{"formula": "SrNb3F9 (strontium niobium fluoride)", "sg": "P-1, no. 2", "xc": "DD-r2SCANH with spin-orbit coupling", "computed band gap Eg [eV]": 3.28}
{"formula": "InTi2(PO4)3", "sg": "R-3c, no. 167", "xc": "HSE", "net magnetization [μB/atom]": 0.00}
{"formula": "Sm4(HO2)(SeO3)4(OH)3·4H2O(11-1) slab", "sg": "P1, no. 1", "xc": "r2SCAN+rVV10", "specific surface energy [J m-2]": 0.42}
{"formula": "In4Al3N7 (indium aluminum nitride)", "sg": "P3, no. 143", "xc": "r2SCAN+rVV10", "formation energy [eV/atom]": -0.78}
{"formula": "Mg4Ti7N12", "sg": "C2", "xc": "HSE", "computed band gap Eg [eV]": 1.04}
{"formula": "Y4CuZn3 intermetallic", "sg": "Im-3m, no. 229", "xc": "r²SCAN", "net magnetization [μB/atom]": 0.00}
{"formula": "SO3", "sg": "P21/c, no. 14", "experiment": "volume 13.78 Å³/atom (diffraction)", "xc": "r2SCAN+rVV10", "average volume per atom [A^3/atom]": 12.7}
{"formula": "CuSc3O6 (copper scandium oxide)", "sg": "R3, no. 146", "xc": "r²SCAN", "remark": "the magnetic order is undecided", "largest atom-resolved magnetic moment [Bohr magnetons]": 1.02, "magnetic polarization J [T]": 0.21, "FM stabilisation energy against the most favourable competing order [meV per magnetic atom]": 0.0}
{"formula": "Ba3(AsO4)2", "sg": "R-3m", "experiment": "density 5.6 g/cm³ (trigonal)", "xc": "r²SCAN", "volumetric mass density [g/cm³]": 5.57, "energy above the convex hull of competing phases [meV per atom]": -171, "cohesive energy [eV/atom]": 5.18}
{"formula": "K2PdS (potassium palladium sulfide)", "sg": "Cmcm, no. 63", "xc": "r2SCANh", "net magnetization [μB/atom]": 0.00}
{"formula": "Li2CdGeO4", "sg": "I-42m, no. 121", "case": "face: (0 0 1)", "xc": "r2SCAN, with faces that a learned potential relaxed and DFT didn't", "formation energy of a 5 nm nanoparticle from MLIP-relaxed slabs (no DFT relaxation) [eV/atom]": -1.811}
{"formula": "La3NdO6 (lanthanum neodymium oxide)", "sg": "Ia-3, no. 206", "xc": "r²SCAN", "volumetric mass density [g/cm³]": 6.01, "energy above the convex hull of competing phases [meV per atom]": 8}
{"formula": "Ge2Ru3O10", "sg": "Cmmm, no. 65", "xc": "r²SCAN", "formation energy [eV/atom]": -1.41}
{"formula": "ZnBe4Se5 (zinc beryllium selenide)", "sg": "I-4, no. 82", "xc": "r²SCAN", "average volume per atom [A^3/atom]": 18.2}
{"formula": "LaNiGa2 intermetallic", "sg": "Cmcm, no. 63", "case": "(131) surface, no spin", "xc": "r²SCAN", "specific surface energy [J m-2]": 1.13}
{"formula": "CuZn4S4Br", "sg": "P213", "xc": "r²SCAN", "formation energy [eV/atom]": -0.82}
{"formula": "BaPd7ClF15", "sg": "R3, no. 146", "xc": "r2SCAN0", "largest atom-resolved magnetic moment [Bohr magnetons]": 1.55, "magnetic polarization J [T]": 0.07, "FM stabilisation energy against the most favourable competing order [meV per magnetic atom]": -37}
{"formula": "Cd4TeSe3", "sg": "I-42m", "xc": "r²SCAN", "average volume per atom [A^3/atom]": 30.3}
{"formula": "FeRhSi2 (iron rhodium silicide)", "sg": "P21, no. 4", "xc": "r²SCAN", "net magnetization [μB/atom]": 0.00}
{"formula": "TaRu3 intermetallic", "sg": "P-6m2, no. 187", "case": "(0001) surface", "xc": "r²SCAN", "remark": "on the second side of (0001), next to Ru", "energy barrier for H2O dissociation from the molecularly adsorbed state (r²SCAN) [eV]": 0.80, "H2O dissociation barrier starting from the gas-phase molecule at the r2SCAN level [eV]": 0.29, "r2SCAN dissociative adsorption energy of H2O (adjacent fragments) [eV]": -1.01, "ETS(H2O dissociation, r²SCAN) [eV]": 0.29}
{"formula": "Ba3Sr3Sc2Ir2O12(12-32) slab", "sg": "R32, no. 155", "xc": "r²SCAN", "specific surface energy [J m-2]": 1.19}
{"formula": "InGaTeO6", "sg": "P321", "xc": "r²SCAN", "volumetric mass density [g/cm³]": 6.71, "energy above the convex hull of competing phases [meV per atom]": 18, "cohesive energy [eV/atom]": 4.34}
{"formula": "KCa2Ta3O10 (potassium calcium tantalum oxide)", "sg": "P-1, no. 2", "case": "no spin", "xc": "r²SCAN", "formation energy [eV/atom]": -3.19}
{"formula": "Mg3CdS4 (magnesium cadmium sulfide)", "sg": "P-43m, no. 215", "case": "H_i", "xc": "the study of a defect in DD-RSH-CAM (with r2SCAN's lattice and size correction)", "defect acceptor level above the VBM (DD-RSH-CAM) [eV]": 3.16, "depth of the deepest CTL from the closest band edge (DD-RSH-CAM functional) [eV]": 1.56, "interstitial H donor level below the CBM (DD-RSH-CAM) [eV]": 1.56, "ΔE_form(H_i, q = +1, EF = E_VBM) from DD-RSH-CAM with a H2(g) reservoir [eV]": -0.97}
{"formula": "NaSnP", "sg": "P63mc", "xc": "r²SCAN", "average volume per atom [A^3/atom]": 25.6}
{"formula": "γ-LiBO2", "experiment": "LiBO2 (P21/c): density 2.18 g/cm³", "xc": "r²SCAN", "volumetric mass density [g/cm³]": 2.89, "energy above the convex hull of competing phases [meV per atom]": -17, "cohesive energy [eV/atom]": 5.89}
{"formula": "Li2AgGaSiS5", "sg": "P21, no. 4", "xc": "HSE", "formation energy [eV/atom]": -0.96}
{"formula": "TiCoB3 (titanium cobalt boride)", "sg": "Cmcm, no. 63", "case": "(111) surface, no spin", "xc": "r²SCAN", "specific surface energy [J m-2]": 2.99}
{"formula": "LiCuO2 (lithium copper oxide)", "sg": "P21/m, no. 11", "xc": "r2SCAN+U+rVV10", "computed band gap Eg [eV]": 0.83}
{"formula": "InGa3N4 (indium gallium nitride)", "sg": "Pmn21, no. 31", "experiment": "In0.25Ga0.75N (alloy, wurtzite, P63mc): band gap 2.71 eV (film, spectroscopic ellipsometry); InGa3N4 (alloy, P63mc): band gap 2.55 eV (film, 105 nm, 295 K, optical transmission)", "xc": "HSE", "computed direct gap Eg^dir [eV]": 2.33, "computed energy gap including spin-orbit interaction [eV]": 2.33}
{"formula": "Y5Nb2O12 (yttrium niobium oxide)", "sg": "C2/m, no. 12", "xc": "HSE", "computed band gap Eg [eV]": 1.73}
{"formula": "MoOF4", "sg": "P21/c", "xc": "G0W0 from r2SCAN", "minimum direct band gap Eg (G0W0 on r2SCAN) [eV]": 7.48, "offset of the smallest direct gap above the band gap in G0W0 starting from r2SCAN [eV]": 0.01}